DFT results

| compound | symmetry | observed | method | remark | result |
|---|---|---|---|---|---|
| Ca3SnI8 | R-3m | - | r2SCAN+rVV10 | - | nearest neighbours (Ca–I) 3.13 Å; nearest neighbours (Sn–I) 3.18 Å |
| LiBaLaS3 | Pnma | - | r2SCAN+rVV10 | - | energy above hull 0.0 meV/atom; cohesive energy 5.18 eV/atom; density 4.38 g/cm³ |
| CoPdTe4 | C2/m | - | r2SCAN+rVV10 | - | field gradient Vzz (Co) 2.00 ×10²¹ V/m²; field gradient's asymmetry (Co) 0.23; quadrupole coupling size (Co) 20.3 MHz; highest NQR line (Co) 4.33 MHz; field gradient Vzz (Pd) 2.24 ×10²¹ V/m²; field gradient's asymmetry (Pd) 0.51 |
| Ba2RhPt3Bi4 | P-4m2 | - | r2SCAN+rVV10 | - | formation energy -0.63 eV/atom |
| LaCrZr2N4 | Cmcm | - | DFT-HSE06 | - | calculated band gap 0.00 eV |
| KLiReF6 | P-31c | - | DFT-r2SCAN | - | mean Bader basin volume (K) 20.2 Å³; mean Bader basin volume (Li) 3.0 Å³; mean Bader basin volume (Re) 11.7 Å³; mean Bader basin volume (F) 15.9 Å³ |
| Fe2OF3 | Imma | - | r2SCAN+U | - | gap slope with pressure -2.8 meV/GPa; calculated gap slope with log volume 0.37 eV; calculated least direct gap slope with log volume 1.66 eV; log moment slope with log volume 0.13; hydrostatic bulk modulus 131 GPa |
| Cu2Ga2SeS3 | C2 | CuGaS1.5Se0.5 (alloy, I-42d): band gap = 2.29 eV (experimental value quoted from Samanta) | DFT-HSE06 | - | calculated band gap 1.94 eV |
| Eu2SiN3 | Cmce | - | DFT-r2SCAN | - | states at the Fermi level 0.93 per eV per atom |
| bismuth titanate niobate | P21 | - | DFT-r2SCAN | - | formation energy -2.19 eV/atom |
| HfZrPd | I4mm | - | DFT-r2SCAN | - | colour CIELAB (L*) 82; colour CIELAB (a*) 2; colour CIELAB (b*) 4; colour CIELAB (C*) 4 |
| Ti9Ta4Al11 | Cmmm | - | DFT-r2SCAN | - | mean Bader charge (Ti) 0.80 e; mean Bader charge (Ta) -0.51 e; mean Bader charge (Al) -0.47 e |
| AgGe2AsS6 | C2/c | - | DFT-r2SCAN | - | gap slope with pressure 36.2 meV/GPa; calculated gap slope with log volume -1.15 eV; calculated least direct gap slope with log volume -0.02 eV; hydrostatic bulk modulus 31.7 GPa |
| RbTlCuBr6 | P1 | - | r2SCAN+rVV10 | - | electron density of states mass 8.8 m_e; effective density of conduction states at 300 K 6.5e+20 per cm³; distance to the next conduction band of its spin 0.40 eV; hole mass 9.9 m_e; hole density of states mass 7.5 m_e; effective density of valence states at 300 K 5.2e+20 per cm³ |
| HfPtCu | Cmcm | - | DFT-r2SCAN | - | interband ε2 (3 eV) 11; interband ε2 (5 eV) 8.3 |
| VMo2Te6 | C2/m | - | r2SCAN+rVV10 | - | field gradient Vzz (V) -3.13 ×10²¹ V/m²; field gradient's asymmetry (V) 0.99; quadrupole coupling size (V) 3.93 MHz; highest NQR line (V) 0.755 MHz; field gradient Vzz (Mo) -6.95 ×10²¹ V/m²; field gradient's asymmetry (Mo) 0.89 |
| Ca2NiCu2 | Immm | - | DFT-r2SCAN | - | states at the Fermi level per eV per atom of its element (Ca 3d) 0.36; states at the Fermi level per eV per atom of its element (Ni 3d) 0.58; states at the Fermi level per eV per atom of its element (Cu 3d) 0.089 |
| NaClF5 | Cmcm | - | DFT-r2SCAN | - | electrons per atom (filled shells, Cl 3p) 3.0; band centre from the Fermi level (filled shells, Cl 3p) -7.50 eV; electrons per atom (filled shells, F 2p) 5.4; band centre from the Fermi level (filled shells, F 2p) -3.89 eV |
| Pb2UTeO8 | P21/c | - | DFT-r2SCAN | - | bulk modulus 78 GPa |
| Y4ZrSb5 | I4/m | - | r2SCAN+rVV10 | - | electrons per atom (filled shells, Y 4d) 2.1; electrons per atom (filled shells, Zr 4d) 2.9; band centre from the Fermi level (filled shells, Zr 4d) -2.72 eV; electrons per atom (filled shells, Sb 5s) 1.5; band centre from the Fermi level (filled shells, Sb 5s) -9.64 eV; electrons per atom (filled shells, Sb 5p) 3.9 |
| silver(I) nitrite | C2 | - | r2SCAN+rVV10 | - | distance to the next valence band 1.08 eV |
| Pr2Mn3Cu9P7 | P-6 | - | DFT-r2SCAN | 4f levels left out | calculated band gap 0.00 eV |
| HfTiNb2C4 | P2/m | - | DFT-r2SCAN | - | electrons per atom (filled shells, Hf 5d) 2.9; electrons per atom (filled shells, Ti 3d) 2.7; band centre from the Fermi level (filled shells, Ti 3d) -3.47 eV; electrons per atom (filled shells, Nb 4d) 3.8; electrons per atom (filled shells, C 2p) 3.3; band centre from the Fermi level (filled shells, C 2p) -3.91 eV |
| KPdPu2Se4 | Cmcm | - | r2SCAN+rVV10 | - | electrons per atom (filled shells, K 3p) 6.0; band centre from the Fermi level (filled shells, K 3p) -14.00 eV; electrons per atom (filled shells, Pd 4d) 9.1; band centre from the Fermi level (filled shells, Pd 4d) -2.52 eV; electrons per atom (filled shells, Pu 6d) 2.2; electrons per atom (filled shells, Pu 5f) 5.3 |